{"compound": "WSr2O5", "space_group": "Pnma", "system": "start: r²SCAN", "method": "GW (G0W0 from r2SCAN)", "calculated band gap [eV]": 4.98, "experiment": "WSr2O5 (Pna21): band gap = 4.0 eV (powder, UV-vis diffuse reflectance)"}
{"compound": "RbNbSe2", "space_group": "P63/mmc", "method": "r2SCAN+rVV10", "calculated minimum vertical gap between the valence and conduction bands [eV]": 1.08}
{"compound": "WAgO3", "space_group": "Pm-3m", "system": "point defect V_O^0", "method": "DFT (r2SCAN)", "vacancy-induced Δμ_tot [μ_B]": 0.00}
{"compound": "Ti2Al22NiMg2Na2O41", "space_group": "C2/m", "method": "DFT (r2SCAN)", "B0 [GPa]": 166}
{"compound": "Zr3WRe5", "space_group": "R-3m", "system": "(11-20) surface", "method": "DFT (r2SCAN)", "electron work function [eV]": 4.30}
{"compound": "Cu2Lu2Ba3O5Te2", "space_group": "I4/mmm", "method": "SCAN", "calculated band gap [eV]": 1.22}
{"compound": "In7GeCAs7S32", "space_group": "P1", "system": "(100) surface", "method": "r2SCAN+rVV10", "remark": "may be polar", "surface formation energy [J/m2]": 0.43}
{"compound": "Sn2Pd3S2", "space_group": "R-3m", "method": "DFT (r2SCAN)", "volume per atom [Å³ per atom]": 19.5}